When Ti3V2Ge3 (P63/mcm) is calculated with MACE-MPA-0 (machine-learned potential), the elastic constant C44 is 58.57 GPa, the ν_H is 0.304, the polycrystalline longitudinal sound velocity is 6.371 km s⁻¹, the transverse elastic wave velocity in the polycrystal is 3.383 km s⁻¹ and the Θ_D (elastic) is 454.5 K.

When IrPtAl2 (P4/mmm, No. 123) is calculated with MACE-MPA-0 (machine-learned potential), the elastic constant C44 is 77.07 GPa, the ν_H is 0.343, the polycrystalline longitudinal sound velocity is 5.247 km s⁻¹, the transverse elastic wave velocity in the polycrystal is 2.562 km s⁻¹ and the Θ_D (elastic) is 353.6 K.

When platinum (Fm-3m, No. 225) is calculated with revPBE, the elastic constant C44 is 64.50 GPa. In the lab, it shows a C44 of 77 GPa (extrapolated to 0 K).

We ran SevenNet-0 (machine-learned potential) on rosiaite-type nickel(II) antimonate (P-31m, No. 162) and found that its elastic constant C44 is 47.25 GPa, its ν_H is 0.300, its polycrystalline longitudinal sound velocity is 5.675 km s⁻¹, its transverse elastic wave velocity in the polycrystal is 3.031 km s⁻¹ and its Θ_D (elastic) is 442.2 K.

We ran PET-OMat-S+D3(BJ) (machine-learned potential) on In4Se3S (P3m1, No. 156) and found that its elastic constant C44 is 4.61 GPa.

We ran EAM (force field) on Fe2PtPd (I4/mmm) and found that its elastic constant C44 is 91.55 GPa, its ν_H is 0.369, its polycrystalline longitudinal sound velocity is 4.516 km s⁻¹, its transverse elastic wave velocity in the polycrystal is 2.055 km s⁻¹ and its Θ_D (elastic) is 293.4 K.

We ran SevenNet-l3i5 (machine-learned potential) on ScSbO4 (I-4, No. 82) and found that its elastic constant C44 is 11.68 GPa, its ν_H is 0.278, its polycrystalline longitudinal sound velocity is 3.725 km s⁻¹, its transverse elastic wave velocity in the polycrystal is 2.066 km s⁻¹ and its Θ_D (elastic) is 227.8 K.

We ran PET-OMat-S (machine-learned potential) on Al3BiAsSb (P3m1, No. 156) and found that its elastic constant C44 is 25.72 GPa, its ν_H is 0.256, its polycrystalline longitudinal sound velocity is 4.306 km s⁻¹, its transverse elastic wave velocity in the polycrystal is 2.466 km s⁻¹ and its Θ_D (elastic) is 265.7 K.

We ran PET-OMat-S (machine-learned potential) on Sn2CGe (P-4m2, No. 115) and found that its elastic constant C44 is 41.35 GPa, its ν_H is 0.296, its Vickers hardness predicted by an empirical model is 4.675 GPa, its polycrystalline longitudinal sound velocity is 4.255 km s⁻¹, its transverse elastic wave velocity in the polycrystal is 2.290 km s⁻¹ and its Θ_D (elastic) is 269.0 K.

When NiBe3 (Pm-3m, No. 221) is calculated with DFT-PBEsol, the elastic constant C44 is 163.0 GPa and the ν_H is 0.293.

When InGaSe3 (R-3) is calculated with DFT-PBE, the elastic constant C44 is 10.04 GPa, the ν_H is 0.378, the polycrystalline longitudinal sound velocity is 3.743 km s⁻¹, the transverse elastic wave velocity in the polycrystal is 1.659 km s⁻¹ and the Θ_D (elastic) is 192.0 K.

We ran DFT-PBE on molybdenum (Im-3m, No. 229) and found that its elastic constant C44 is 102.6 GPa. In experiments on it, the C44 is 109.2 GPa (bcc, 298 K).

We ran DFT (LDA) on Hg2STe (P-4m2) (remark: doubtful) and found that its elastic constant C44 is 10.62 GPa, its ν_H is 0.406, its polycrystalline longitudinal sound velocity is 2.940 km s⁻¹, its transverse elastic wave velocity in the polycrystal is 1.172 km s⁻¹ and its Θ_D (elastic) is 128.5 K.

We ran PET-OMat-S (machine-learned potential) on RuCoSi4 (R-3m, No. 166) and found that its elastic constant C44 is 67.80 GPa.

We ran DFT (r2SCAN) on Fe (Fm-3m) (remark: doubtful) and found that its elastic constant C44 is 268.1 GPa, its ν_H is 0.256, its polycrystalline longitudinal sound velocity is 7.751 km s⁻¹, its transverse elastic wave velocity in the polycrystal is 4.442 km s⁻¹ and its Θ_D (elastic) is 683.5 K. Measurements on Fe (Im-3m) find a Poisson's ratio of 0.29 (Armco iron), a longitudinal speed of sound of 5.85 km/s (plate (bulk) velocity), a transverse speed of sound of 3.24 km/s (polycrystal, 295 K) and a Debye temperature of 453 K (calorimetric, fit to whole heat capacity curve).

We ran SevenNet-l3i5 (machine-learned potential) on MnMg4S5 (P3m1, No. 156) and found that its elastic constant C44 is 16.38 GPa, its ν_H is 0.356, its polycrystalline longitudinal sound velocity is 5.974 km s⁻¹, its transverse elastic wave velocity in the polycrystal is 2.826 km s⁻¹ and its Θ_D (elastic) is 333.8 K.

When PbSiGe2 (R3m, No. 160) is calculated with PET-MAD-S 1.6 (machine-learned potential), the elastic constant C44 is 25.74 GPa.

When InAl2N2As (P3m1, No. 156) is calculated with PET-OMat-S (machine-learned potential), the elastic constant C44 is 53.57 GPa, the ν_H is 0.290, the Vickers hardness predicted by an empirical model is 7.705 GPa, the polycrystalline longitudinal sound velocity is 6.085 km s⁻¹, the transverse elastic wave velocity in the polycrystal is 3.312 km s⁻¹ and the Θ_D (elastic) is 435.0 K.

When In2GaP3 (P3m1, No. 156) (lattice fixed to that of In2GaAs3) is calculated with DFT-PBE (remark: doubtful), the elastic constant C44 is 27.56 GPa, the ν_H is 0.175, the polycrystalline longitudinal sound velocity is 4.288 km s⁻¹, the transverse elastic wave velocity in the polycrystal is 2.691 km s⁻¹ and the Θ_D (elastic) is 291.5 K.

We ran MACE-MPA-0 (machine-learned potential) on MgZnO2 (R3m) and found that its elastic constant C44 is 38.80 GPa.

We ran SevenNet-0 (machine-learned potential) on TiMoCN (R3m, No. 160) and found that its elastic constant C44 is 69.96 GPa, its ν_H is 0.395, its polycrystalline longitudinal sound velocity is 6.929 km s⁻¹, its transverse elastic wave velocity in the polycrystal is 2.882 km s⁻¹ and its Θ_D (elastic) is 450.4 K.

When InGa5SbAs5 (P3m1) is calculated with PET-OMAD-S (machine-learned potential), the elastic constant C44 is 26.72 GPa, the ν_H is 0.270, the Vickers hardness predicted by an empirical model is 4.723 GPa, the polycrystalline longitudinal sound velocity is 4.287 km s⁻¹, the transverse elastic wave velocity in the polycrystal is 2.406 km s⁻¹ and the Θ_D (elastic) is 274.2 K.

We ran PET-OMAD-S (machine-learned potential) on Hf2MoN3 (P-3m1) and found that its elastic constant C44 is 185.8 GPa, its ν_H is 0.350, its polycrystalline longitudinal sound velocity is 5.591 km s⁻¹, its transverse elastic wave velocity in the polycrystal is 2.685 km s⁻¹ and its Θ_D (elastic) is 405.3 K.

We ran PET-MAD-S 1.6 (machine-learned potential) on SrHfBr2 (P-3m1) and found that its elastic constant C44 is 24.00 GPa, its ν_H is 0.185, its polycrystalline longitudinal sound velocity is 3.228 km s⁻¹, its transverse elastic wave velocity in the polycrystal is 2.007 km s⁻¹ and its Θ_D (elastic) is 226.0 K.

We ran DFT-PBE on IrCo3Si4 (R3, No. 146) and found that its elastic constant C44 is 95.24 GPa, its ν_H is 0.313, its polycrystalline longitudinal sound velocity is 6.423 km s⁻¹, its transverse elastic wave velocity in the polycrystal is 3.354 km s⁻¹ and its Θ_D (elastic) is 493.0 K.

When FeMo2 (P-3m1, No. 164) (P-3m1 configuration, 67% heteroatomic pairs) is calculated with PET-OMat-S (machine-learned potential), the elastic constant C44 is 51.65 GPa, the ν_H is 0.361, the polycrystalline longitudinal sound velocity is 5.543 km s⁻¹, the transverse elastic wave velocity in the polycrystal is 2.582 km s⁻¹ and the Θ_D (elastic) is 355.7 K.

When Ni2AlSb (P4mm) is calculated with MACE-MPA-0 (machine-learned potential), the elastic constant C44 is 3.48 GPa and the ν_H is 0.433.

We ran MACE-MPA-0 (machine-learned potential) on HfTi2Nb2N5 (R3m, No. 160) and found that its elastic constant C44 is 166.8 GPa, its ν_H is 0.310, its polycrystalline longitudinal sound velocity is 7.312 km s⁻¹, its transverse elastic wave velocity in the polycrystal is 3.840 km s⁻¹ and its Θ_D (elastic) is 583.0 K.

We ran SevenNet-0 (machine-learned potential) on HfZrSnS6 (P3m1, No. 156) and found that its elastic constant C44 is 29.75 GPa, its ν_H is 0.387, its polycrystalline longitudinal sound velocity is 4.814 km s⁻¹, its transverse elastic wave velocity in the polycrystal is 2.068 km s⁻¹ and its Θ_D (elastic) is 251.8 K.

When B3AlP3As (P3m1) is calculated with GFN1-xTB (tight binding), the elastic constant C44 is 56.29 GPa, the ν_H is 0.232, the Vickers hardness predicted by an empirical model is 11.93 GPa, the polycrystalline longitudinal sound velocity is 8.336 km s⁻¹, the transverse elastic wave velocity in the polycrystal is 4.924 km s⁻¹ and the Θ_D (elastic) is 666.4 K.

We ran SevenNet-0 (machine-learned potential) on Fe4Ni (R-3m, No. 166) and found that its elastic constant C44 is 57.78 GPa, its ν_H is 0.317, its polycrystalline longitudinal sound velocity is 5.356 km s⁻¹, its transverse elastic wave velocity in the polycrystal is 2.771 km s⁻¹ and its Θ_D (elastic) is 414.6 K.

We ran PET-OMat-S (machine-learned potential) on Ga7AlBi8 (P-4m2, No. 115) and found that its elastic constant C44 is 24.44 GPa.